Formula  Space group  System  Functional  Remark  Result  expt.
tetragonal ordered PbHf0.5Ti0.5O3  P4mm, #99  (100) plane strained biaxially by -0.75%  MACE-MPA-0 (machine-learned potential)  -  strain energy E_s 1.015 meV/atom; average in-plane stress (tensile positive) -1.576 GPa  -
β-Mg3As2  P-3m1  -  DFT (PBEsol)  -  theoretical density 3.521 g/cm³; average distance from each atom to its closest neighbor 2.665 Å; a-axis length 4.262 Å; c lattice constant 6.680 Å; average distance from the As site to its 7 nearest neighbors 2.753 Å  a = 4.264, c = 6.738 Å (La2O3 type); Mg3As2 (cubic, Ia-3): density = 3.148 g/cm³ (298 K)
monoclinic ordered Ge0.75Si1.25C  Pm, #6  -  MACE-MPA-0 (machine-learned potential)  doubtful: it relaxed to a cell whose proportions differ from the given one's by over 8%; without LO-TO splitting  highest optical phonon frequency at Γ 803 cm⁻¹  -
SrPbHf2O6  Amm2  -2.4% uniaxial strain along [010], other dimensions held  DFT (PBEsol)  -  strain energy E_s 7.452 meV/atom; uniaxial tensile stress (negative in compression) -6.993 GPa  -
bismuth(III) telluride  -  2D sheet  DFT (PBEsol)  -  conduction band minimum below the vacuum level 4.23 eV  -
cubic carbon  Fd-3m, #227  (110) plane strained biaxially by +3%  PET-OMat-S+D3(BJ) (machine-learned potential)  -  average volume per atom 6.0 Å3/atom  unstrained C (Fd-3m): volume = 5.67 Å³/atom (293 K, diffraction)
Cu2SeI2  Pmmm  -  rev-vdW-DF2  -  ΔH_f -0.17 eV per atom  -
HgBiO2  C2/m  -  PBE+D3(BJ)  -  average volume per atom 19.4 Å3/atom  -
LiNbO3-type manganese(II) titanate  -  pressurized to 2 GPa  rigid-ion Morse (force field)  -  average volume per atom 10.6 Å3/atom  MnTiO3 (R-3) at ambient pressure: volume = 10.89 Å³/atom (diffraction)
TlSe-type thallium indium ditelluride  -  +2% biaxial (110) strain at constant perpendicular cell length  rev-vdW-DF2  -  calculated band gap 0.15 eV  unstrained TlInTe2 (I4/mcm): band gap = 0.86 eV (indirect)
rhombohedral CNNb2  R-3m, #166  [0001] axis strained uniaxially by +0.8%  DFT (PBE)  -  average volume per atom 11.2 Å3/atom  -
trigonal Al2GaN3  P3m1, #156  -  revPBE  -  average high-frequency dielectric constant 4.859; long-wavelength index of refraction (isotropic average) 2.204; signed birefringence (n_ε − n_ω) 0.041  Al2GaN3 (alloy, P63mc): refractive index = 2.176 (film, in the basal plane, prism coupling at 632.8 nm)
cubic In4N3P  P-43m, #215  -  DFT (PBEsol)  -  K_0 110 GPa  -
orthorhombic ordered Mg0.5Cd0.5SnO2  Amm2, #38  -  DFT (PBE)  -  a-axis length 3.255 Å; lattice constant b 9.049 Å; c lattice constant 8.523 Å; theoretical density 5.796 g/cm³; average distance from each atom to its closest neighbor 2.136 Å  -
tetragonal KLaRu2S6  P4/mmm, #123  -  DFT (PBE)  doubtful  total magnetic moment per atom 0.31 Bohr magnetons per atom  -
orthorhombic CN2NbTaV  Amm2, #38  +3% biaxial (010) strain at constant perpendicular cell length  PET-OMat-S (machine-learned potential)  -  strain energy E_s 38.06 meV/atom; average in-plane stress (tensile positive) 17.18 GPa  -
Pd2SnGe  Pmn21  -  TPSS  -  mean density of states in a window of roughly ±0.2 eV centred on E_F 0.251 states/eV per atom  -
Zn5HgSe5Te  P3m1  -  WC  doubtful: the gap is so narrow that the bands may be crossed or inverted  calculated lowest direct bandgap 0.046 eV  -
VCo2Ge  Fm-3m  at 4 GPa  SevenNet-0 (machine-learned potential)  -  average volume per atom 11.9 Å3/atom  -
orthorhombic Fe2IrV3  Pmma, #51  -  DFT (PBE)  -  total magnetic moment per atom 0.00 Bohr magnetons per atom  -
rhombohedral cadmium(II) chloride  R-3m, #166  -  DFT-LDA  -  largest normal-mode wavenumber at the simulation cell's Brillouin-zone center 242.7 cm⁻¹  -
cubic BaN3Sn  Pm-3m, #221  pressurized to 3 GPa  DFT-LDA  -  mean density of states in a window of roughly ±0.2 eV centred on E_F 1.017 states/eV per atom  -
monoclinic ordered Sn0.5Si0.5Se2  C2, #5  -  DFT (PBEsol)  -  shortest Si–X distance (X in the first shell) 2.266 Å; maximum first-shell bond length around silicon 2.301 Å  -
orthorhombic B3NP2  Imm2, #44  (100) plane strained biaxially by +3%  DFT-LDA  -  electron effective mass 0.37 m0  -
tetragonal InKTe2  I4/mcm, #140  -  PET-MAD-S 1.6 (machine-learned potential)  without LO-TO splitting  highest optical phonon frequency at Γ 185 cm⁻¹  -
Ge7Si5  Cm  -  DFT (PBEsol)  -  a-axis length 13.08 Å; lattice constant b 3.950 Å; c lattice constant 11.14 Å; theoretical density 4.141 g/cm³; average distance from each atom to its closest neighbor 2.386 Å; conventional-cell β 115.3 deg  -
Cs2KSbI6  Fm-3m  -  DFT (PBE)  -  average volume per atom 53.3 Å3/atom  -
monoclinic lutetium tantalate  Pc, #7  -  DFT-LDA  doubtful  average distance from the Lu site to its 7 nearest neighbors 2.232 Å  -
trigonal S2Se4Sn3  P3m1, #156  -  r2SCAN+D3(BJ)  -  electron effective mass 0.37 m0  -
rhombohedral antimony tritelluride  R-3m, #166  -  PBE+D3(BJ)  -  a-axis length 4.271 Å; c lattice constant 29.86 Å; theoretical density 6.614 g/cm³; average distance from each atom to its closest neighbor 3.034 Å  a = 4.25, c = 30.4 Å (tetradymite type, hexagonal axes), density = 6.5 g/cm³ (rhombohedral)
WMoS4  P-6m2  on the lattice of WMoSe4  rVV10  -  wavenumber of the lowest-lying optical phonon at the Brillouin zone centre (negative if imaginary) 13.31 cm⁻¹  -
trigonal HfS8Se2Sn4  P3m1, #156  -  HSE06@PBE  -  calculated lowest direct bandgap 1.913 eV  -